When trigonal Cs2F6Te (space group P-3m1) is calculated with HSE06 hybrid DFT, the calculated energy band gap is 5.12 eV.

When UPtGe (space group Pnma) is calculated with r2SCAN meta-GGA, the calculated energy band gap is 0.00 eV.

When monoclinic MnNi4O5 (space group C2/m) is calculated with r²SCAN+U, the calculated energy band gap is 2.63 eV.

We ran HSE06 hybrid DFT on trigonal Ag2F6Pd (space group P-31m) and found that its calculated energy band gap is 2.22 eV.

We ran GW (G₀W₀@r²SCAN) on xenotime O4PY (space group I41/amd) and found that its calculated energy band gap is 9.21 eV. Experimentally, it has an optical gap of 8.55 eV (powder, 7 K, exciton peak in VUV luminescence excitation spectrum).

We ran r2SCAN meta-GGA on orthorhombic C2Mo2V (space group Cmcm) and found that its calculated energy band gap is 0.00 eV.

When C-type AlP3O9 (space group Cc) is calculated with r²SCAN+rVV10, the calculated energy band gap is 6.72 eV.

When tetragonal F5NbOTl2 (space group I4mm) is calculated with HSE06 hybrid DFT, the calculated energy band gap is 4.79 eV.